DFT results

Task: estimate the GGA-PBEsol result for a sheet of Mo3S4Te2 (+0.8% uniaxial strain along a shortest lattice vector).
Answer: a-axis lattice constant 3.280 angstrom, lattice parameter b 16.76 angstrom, average nearest-neighbor distance ⟨d_NN⟩ 2.457 angstrom, thickness between the outermost atoms 3.513 angstrom, shortest Mo–neighbor distance in the first coordination shell 2.372 angstrom and distance from molybdenum to the furthest atom in its first coordination sphere 2.699 angstrom

Q: What does r2SCAN+D3(BJ)-ATM give for Th2Ag (space group #140) (on the lattice of Th2In)?
A: The DOS within ~0.2 eV of E_F is 1.324 states/eV per atom.

Task: estimate the AM05 result for Ge5Si3 (space group #156) (+2% biaxial strain in the (0001) plane).
Answer: mean atomic volume 23 Å³/atom

Task: estimate the r2SCAN+D3(BJ) result for GaP (space group #166) (at 4 GPa).
Answer: mean atomic volume 20 Å³/atom
Experiment gives GaP (F-43m) at ambient pressure a volume of 20.24 Å³/atom (diffraction).

Task: estimate the WC result for Zr5Ge3 (space group #193) (+2% uniaxial strain along [0001]).
Answer: DOS within ~0.4 eV of E_F 0.548 states/eV per atom

Q: What does GGA-PBEsol give for Sb3B5As8 (space group #6) (remark: doubtful: it includes the strain energy of another functional's geometry)?
A: The formation energy from the elements is 0.3 eV per atom.

Task: estimate the PET-OMat-S (machine-learned potential) result for Ca4Bi2O (space group I4/mmm).
Answer: isotropic shear modulus μ (Hill approximation) 28.58 GPa, E_VRH 70.54 GPa, elastic stiffness coefficient c11 87.20 GPa, elastic stiffness coefficient c12 23.79 GPa, elastic stiffness coefficient c13 25.06 GPa and elastic stiffness coefficient c33 76.02 GPa

Task: estimate the GLLB-SC result for antifluorite Na2Se.
Answer: electron band mass 0.31 m₀